Simulation summary

1. CsCl-type YSb in No. 221: MS-PBEl V/N 27.3 Å³/atom; vs experimental value: YSb (Fm-3m): volume 29.28 Å³/atom (diffraction)
2. Li4CuBr5 in No. 160: PET-MAD-S 1.6 (machine-learned potential) V/N 24.2 Å³/atom
3. RbFeCl3 in No. 221, ε_[001] = -1.5%, uniaxial: DFT (r2SCAN) (remark: doubtful: the cells may be in different spin or electronic states, so their differences needn't come from the stated change) V/N 23.7 Å³/atom
4. Cr4Cu2CN in Pmm2, +0.75% uniaxial strain along [001]: PET-OMat-S (machine-learned potential) V/N 10.9 Å³/atom
5. AuCl3 in No. 14: r2SCAN+D3(BJ) V/N 25.9 Å³/atom; vs experimental value: volume 26.81 Å³/atom (diffraction)
6. Ag3InAl2Se6 in No. 82, under 6 GPa: DFT (PBEsol) V/N 23.1 Å³/atom
7. AgInSb in No. 160: DFT (r2SCAN) V/N 23.9 Å³/atom
8. CoPdZnO4 in No. 74: DFT (r2SCAN) V/N 10.5 Å³/atom
9. C7H4BrNSe in No. 4: r2SCAN+D3(BJ) V/N 12.9 Å³/atom
10. rock-salt HfN: hybrid DFT (HSE06) V/N 11.6 Å³/atom; vs experimental value: volume 11.53 Å³/atom (diffraction)
11. CrAu5 in No. 12, ε_[001] = -1%, uniaxial: DFT (PBEsol) V/N 16.5 Å³/atom
12. tetradymite-type Bi2Te2Se in No. 166, ε_[1-100] = -0.75%, uniaxial: GFN1-xTB (tight binding) V/N 28.5 Å³/atom